Computed values

SCAN predicts that chalcopyrite MnGeAs2 has an average volume per atom of 23.2 Å³ per atom. r²SCAN predicts that cubic CaTiO3 has an average volume per atom of 11.4 Å³ per atom. In the lab, CaTiO3 (Pnma) shows a volume of 11.17 Å³/atom (diffraction).